r2SCAN meta-GGA gives Mg5RhIn2 (Amm2, orthorhombic) an atomic volume of 19.4 Å³ per atom.

r2SCAN meta-GGA predicts that In3Al2N3P2 (Cm, monoclinic) has an atomic volume of 16.7 Å³ per atom.

SevenNet-l3i5 (machine-learned potential) gives LaRhGe (I41md, tetragonal) an atomic volume of 23.0 Å³ per atom.

DFT (PBEsol) predicts that BaGe3Se4 (Pm) has an atomic volume of 25.2 Å³ per atom.

DFT (PBEsol) gives NbMoGe4 (C2/m, monoclinic) an atomic volume of 15.4 Å³ per atom.

PET-MAD-S 1.6 (machine-learned potential) gives Ru2IrCuAl2 (P4/mmm) an atomic volume of 13.2 Å³ per atom.

HSE06+D3 gives TaOI2 (C2/m) an atomic volume of 27.5 Å³ per atom. As measured, it has a volume of 26.61 Å³/atom (293 K, diffraction).

r2SCAN+SOC predicts that SrYAu2Zn2 (P-3m1, trigonal) has an atomic volume of 22.7 Å³ per atom.

DFT (PBEsol) predicts that CuPAs2 (I-42d, tetragonal) (remark: doubtful: it relaxed to a cell whose proportions differ from the given one's by over 8%) has an atomic volume of 19.9 Å³ per atom.

DFT (PBEsol) gives Pd2Cu4Ag (Cm, monoclinic) an atomic volume of 13.2 Å³ per atom.

HSE06 hybrid DFT gives Y2ZnGe (C2/m, monoclinic) an atomic volume of 22.5 Å³ per atom.

DFT (PBEsol) gives Mo4Rh8CoNi3 (Cm, monoclinic) an atomic volume of 13.1 Å³ per atom.

DFT (PBEsol) gives Mg15Rh3CuHg2 (C2/m, monoclinic) an atomic volume of 19.5 Å³ per atom.

r2SCAN meta-GGA gives SnGe8C (R3m) an atomic volume of 21.8 Å³ per atom.

r2SCAN meta-GGA predicts that FrRbK2Br4 (P2/m, monoclinic) has an atomic volume of 41.2 Å³ per atom.

DFT (PBEsol) predicts that Ba2SrCaO4 (P4/mmm, tetragonal) has an atomic volume of 18.3 Å³ per atom.